Task: estimate the r2SCAN+D3(BJ) result for monoclinic SnSiSSe3 (P2_1/m, no. 11) (remark: doubtful).
Answer: mh* (harmonic average over directions) 0.454 m0

In experiments on unstrained B (β-rhombohedral, R-3m), the hole mass is 1.8 m_e.
Q: What does PBEsol give for α-boron (R-3m, no. 166) (+0.8% equibiaxial strain in (11-20))?
A: The mh* (harmonic average over directions) is 0.280 m0, the strain energy per atom is 0.957 meV/atom and the average in-plane stress (σxx + σyy)/2 (tensile > 0) is 4.408 GPa.

Task: estimate the r²SCAN result for tetragonal MgHg2ZnTe4 (P-4m2, no. 115) (+1% [001] uniaxial strain).
Answer: mh* (harmonic average over directions) 0.160 m0, strain energy per atom 0.278 meV/atom and uniaxial tensile stress (negative in compression) 0.272 GPa

Task: estimate the revTPSS result for monoclinic BeAs2 (C2/c, no. 15).
Answer: mh* (harmonic average over directions) 0.176 m0

Task: estimate the PBEsol result for rhombohedral Pb2Y2ZnW2O12 (R-3, no. 148).
Answer: mh* (harmonic average over directions) 0.953 m0

Experiment gives CuGaTe2 (I-42d) a hole mass of 0.65 m_e (powder, doped, 300 K, density-of-states mass from measured Seebeck and Hall data).
Q: What does r²SCAN give for chalcopyrite CuGaTe2 (I-42d) (+1.5% uniaxial strain along [100])?
A: The mh* (harmonic average over directions) is 0.164 m0, the strain energy per atom is 0.958 meV/atom and the uniaxial tensile stress (negative in compression) is 0.758 GPa.

Task: estimate the LDA result for KBaAs (F-43m) (on the lattice of KBaSb) (remark: doubtful).
Answer: mh* (harmonic average over directions) 1.226 m0

Q: What does LDA give for Mg2SnSiAs4 (I-4)?
A: The mh* (harmonic average over directions) is 0.247 m0.

Task: estimate the AK13 result for ZnIn3AsTe4 (P1).
Answer: mh* (harmonic average over directions) 0.335 m0

Task: estimate the HSE06 result for monoclinic RbNaCu4Cl4I2 (Pm, no. 6) (remark: doubtful).
Answer: mh* (harmonic average over directions) 2.280 m0

Q: What does HSE06 give for Sr2ScIn3O8 (R-3m) (remark: doubtful)?
A: The mh* (harmonic average over directions) is 2.149 m0.

Task: estimate the TASK result for monoclinic C2HgN2Te2 (C2/m, no. 12).
Answer: mh* (harmonic average over directions) 0.935 m0